Simulation summary

compound, symmetry, case, functional, remark, result, expt.
Fr₂AsCl₅, I4mm, "tellurium substitutional on chlorine (TeCl) (site 2 of 2), 1 in 20", hybrid DFT (HSE06), -, calculated widest gap near the Fermi level 2.218 eV; calculated gap between filled and empty levels 1.452 eV; net spin moment of the cell 1 μB; largest spin moment on one atom 0.497 μB, -
PtS2, -, sheet, HSE12, -, calculated widest gap near the Fermi level 3.072 eV; calculated gap between filled and empty levels 3.072 eV, -
Ca₂AgO₆I, R3, "neutral native iodine interstitial (Iᵢ), 30-atom cell", DFT (r2SCAN), doubtful, calculated widest gap near the Fermi level 0.748 eV, -
wurtzite-derived Mg₂PN₃, -, "titanium substitutional on magnesium (TiMg), 1 in 12", DFT (r2SCAN), -, calculated widest gap near the Fermi level 2.407 eV; calculated gap between filled and empty levels 0.913 eV, "undoped Mg2PN3 (Cmc21): optical gap = 5.0 eV (at an unstated temperature, by diffuse reflectance spectroscopy)"
Cu2CdSiS4, Pmn21, "Te substituting for Si, 1 in 4", DFT (LDA), -, calculated widest gap near the Fermi level 0.784 eV; calculated gap between filled and empty levels 0.784 eV, "undoped Cu2CdSiS4 (Pmn21): optical gap = 2.52 eV (at an unstated temperature, by diffuse reflectance spectroscopy)"
Mg2SiO4, Cmc21, -, DD-r2SCANH, -, calculated widest gap near the Fermi level 8.794 eV; calculated gap between filled and empty levels 8.794 eV, "Mg2SiO4 (forsterite, Pnma): band gap = 7.8 eV"
InAl₇P₂As₆, Pm, "gallium substitutional on aluminum (GaAl) (site 6 of 7), 1 in 14", hybrid DFT (HSE06), -, calculated widest gap near the Fermi level 2.096 eV; calculated gap between filled and empty levels 2.096 eV, -
RbKSb2S4, C2, -, TASK, -, calculated widest gap near the Fermi level 2.768 eV; calculated gap between filled and empty levels 2.768 eV, -
MgVO3, Cmcm, "Mn substituting for Mg, 1 in 6", WC, -, calculated widest gap near the Fermi level 1.003 eV; calculated gap between filled and empty levels 1.003 eV, -
AlTiTaO₆, P4₂nm, -, hybrid DFT (HSE06), -, calculated widest gap near the Fermi level 3.612 eV; calculated gap between filled and empty levels 3.612 eV, -
SrGe₂O₅, C2/c, -, WC, -, calculated widest gap near the Fermi level 2.400 eV; calculated gap between filled and empty levels 2.400 eV, -
hexagonal Rb₂GeF₆, P6₃mc, "radium substitutional on rubidium (RaRb) (site 1 of 2), 1 in 8", DD-r2SCANH, -, calculated widest gap near the Fermi level 5.586 eV; calculated gap between filled and empty levels 4.738 eV; net spin moment of the cell 1 μB; largest spin moment on one atom 0.307 μB, -
Ga₄BAs₅, I4̄, "germanium substitutional on arsenic (GeAs) (next to 4 Ga), 1 in 15", AM05, -, calculated widest gap near the Fermi level 1.123 eV; calculated gap between filled and empty levels 0.000 eV, -
RbK₄CuO₂Se, P4/mmm, "barium substitutional on rubidium (BaRb), 1 in 4", DFT (r2SCAN), doubtful, calculated widest gap near the Fermi level 1.352 eV, -
Sn₂PtS₂Se₄, P3m1, "neutral vacant sulfur site (VS) (next to 3 Sn), 36-atom cell", N12-SX, -, calculated widest gap near the Fermi level 1.078 eV; calculated gap between filled and empty levels 1.078 eV, -
Ba2BiNbO6, R3, "neutral Ba interstitial, 30-atom cell", optB88-vdW, -, calculated widest gap near the Fermi level 2.064 eV; calculated gap between filled and empty levels 0.149 eV, "Ba2BiNbO6 (double perovskite, R-3): band gap = 2.8 eV (film, 300 K, UV-vis-NIR absorption)"